| Formula | Symmetry | Theory | Remark | Magnetization M [μB/atom] | expt. |
|---|---|---|---|---|---|
| CaIn$_4$Cl$_6$ | P4/mnc | r2SCAN+rVV10 | - | 0.00 | - |
| ScCrC$_2$ | Pmmn | DFT-PBE | - | 0.16 | - |
| Li2BaMn2As3 | P-4m2 | DFT-r2SCAN | - | 1.12 | - |
| NaGaGeSe$_4$ | I$\bar{4}$ | HSEsol | - | 0.00 | - |
| SrCrO$_2$ | Cmcm | r2SCAN+U | - | 0.00 | - |
| CuGaSi$_2$As$_4$ | I$\bar{4}$2m | DFT-r2SCAN | - | 0.00 | - |
| DyMoO$_4$Cl | C2/m | DFT-r2SCAN | 4f moments left out | 0.00 | - |
| Ba$_3$CrSn$_2$O$_9$ | C2/m | r2SCAN+U | - | 0.00 | - |
| tetragonal Heusler Rh$_2$CoSb | - | r2SCAN+rVV10 | - | 0.55 | saturation moment per atom 0.65 μB (tetragonal D0_22 Heusler, single crystal, 2 K, magnetometry) |
| NaNbSe$_2$ | P6$_3$/mmc | DFT-PBE | - | 0.00 | - |
| Li$_2$ZnS$_2$ | P$\bar{4}$m2 | r2SCAN+rVV10 | - | 0.00 | - |
| K$_3$BS$_3$ | P2$_1$/m | DFT-PBE | - | 0.00 | - |
| RbAg$_3$Te$_2$ | P$\bar{1}$ | r2SCAN+rVV10 | - | 0.00 | - |
| γ-GeSe | - | r2SCAN+rVV10 | - | 0.00 | - |
| Mg$_2$Pb | Fm$\bar{3}$m | DFT-PBE | - | 0.00 | - |
| Ag3Ti2F14 | P1 | r2SCAN+U | - | 0.05 | - |